DFT results

TaWGeSi3 [P4mm] | r²SCAN | volume: 14.3 Å^3/atom
Hf2AgCu [P4/mmm] | HSE06 | electronic DOS in a window of about ±0.2 eV centered on the Fermi energy: 0.842 states/eV per atom | average Fermi velocity: 4.495 10⁵ m/s
Hf3Zn2Ga [P4/mmm] | PBEsol | lowest optical phonon frequency at Γ (imaginary shown as negative): 71.64 cm⁻¹ | basal-plane ρe-ph at 300 K: 26.82 uOhm cm | phonon-limited resistivity along the c axis at 300 K: 53.60 uOhm cm | electron-phonon coupling constant λ: 0.462 | mean free path of electrons at 300 K: 4.546 nm
ordered Sn0.2Ge0.8 [R3m], at 3 GPa | LDA | electronic DOS in a window of about ±0.2 eV centered on the Fermi energy: 0.035 states/eV per atom
aluminium diboride (AlB2) [P6/mmm], -0.5% uniaxial strain along [0001] | LDA (remark: without LO-TO splitting) | highest Γ-point phonon frequency: 1005 cm⁻¹; vs lab value: unstrained AlB2 (hexagonal AlB2-type, P6/mmm): highest zone-centre phonon = 980 cm⁻¹ (Raman scattering)
Cs2Ni4Se3S [Amm2] | GAM | volume: 24.3 Å^3/atom
hcp gold [P63/mmc] | PBEsol | electronic DOS in a window of about ±0.2 eV centered on the Fermi energy: 0.297 states/eV per atom
CdAlAsSe [R3m], -3% biaxial strain in the (0001) plane, other dimensions held | r²SCAN | mean nearest-neighbor separation: 2.440 angstrom | shortest center-to-vertex distance in the Se coordination polyhedron: 2.389 angstrom | distance from Se to its farthest first-shell neighbor: 2.610 angstrom